Q: What does GW (G₀W₀@r2SCAN) give for CsInCl₃ (cesium indium chloride) (Fm3̄m) (start: r²SCAN)?
A: The computed energy gap is 3.07 eV.
In experiments on CsInCl3 (charge-ordered distorted double perovskite, I4/m), the optical gap is 3.0 eV (300 K, optical absorbance).

Q: What does evGW0 give for SnSb₂Te₄ (R3̄m)?
A: The computed energy gap is 0.42 eV.

Task: estimate the DFT (r2SCAN) result for the K-Cd-Bi compound KCd₄Bi₃ (R3̄m) (non-spin-polarized).
Answer: computed energy gap 0.00 eV

Task: estimate the hybrid DFT (HSE06) result for KScTe₄ (potassium scandium telluride) (P4/nbm).
Answer: computed energy gap 0.41 eV

Q: What does G0W0 with spin-orbit coupling give for lithium orthotantalate (Pmn2₁)?
A: The computed energy gap is 7.98 eV.
Experiment gives Li3TaO4 (alloy, Fm-3m) a band gap of 4.65 eV.

Q: What does hybrid DFT (HSE06) give for barium calcium tungstate (R3̄)?
A: The computed energy gap is 4.36 eV.
In the lab, Ba2CaWO6 (I4/m) shows a band gap of 3.6 eV (powder, diffuse reflectance).

Q: What does hybrid DFT (HSE06) give for Mo3HSI3 (C2/m)?
A: The computed energy gap is 2.00 eV.

Q: What does r2SCAN+rVV10 give for the Ta-Rh-Sn compound TaRhSn (P6̄2m)?
A: The computed energy gap is 0.00 eV.

Task: estimate the HSE06+D3 result for NOCl (Pnma).
Answer: computed energy gap 3.45 eV

Task: estimate the DFT (PBE) result for LiMn₅Ge₂ (lithium manganese germanide) (R3m).
Answer: computed energy gap 0.00 eV

Q: What does r2SCAN+rVV10 give for iron(III) oxybromide (Pmmn)?
A: The computed energy gap is 1.26 eV.

Q: What does hybrid DFT (HSE06) give for K₂BaI₄ (potassium barium iodide) (Pbam)?
A: The computed energy gap is 4.92 eV.

Q: What does hybrid DFT (HSE06) give for CsBi₂O₅F (I4₁md)?
A: The computed energy gap is 0.91 eV.

Task: estimate the DFT (r2SCAN) result for the Zr-V-Mn-Al compound Zr₂V₂MnAl (Cmcm).
Answer: computed energy gap 0.00 eV

Task: estimate the HSE06+D3 result for zinc aluminum telluride (Fd3̄m).
Answer: computed energy gap 1.18 eV

Q: What does hybrid DFT (HSE06) give for Tl₃Ag(SeO₃)₂ (P3̄m1)?
A: The computed energy gap is 3.89 eV.

Q: What does r2SCANh give for CuPN₂ (R3̄m)?
A: The computed energy gap is 1.47 eV.

Task: estimate the r2SCANh result for CuSO4 (C2/c).
Answer: computed energy gap 3.39 eV

Q: What does GW (G₀W₀@r2SCAN) give for Li₂SeBr₆ (P3̄1m)?
A: The computed energy gap is 3.70 eV.

Task: estimate the DFT (r2SCAN) result for the Fe-Pt-Au compound FePtAu (P4mm).
Answer: computed energy gap 0.00 eV

Q: What does hybrid DFT (HSE06) give for TiTaN₃ (titanium tantalum nitride) (Pnma)?
A: The computed energy gap is 1.70 eV.

Q: What does hybrid DFT (HSE06) give for NaMnF₄ (sodium manganese fluoride) (I4₁md)?
A: The computed energy gap is 4.37 eV.

Q: What does hybrid DFT (HSE06) give for Hg₄O₂BrF (P1)?
A: The computed energy gap is 1.69 eV.

Q: What does HSEsol give for Cs2MgBr4 (I4/mmm)?
A: The computed energy gap is 5.00 eV.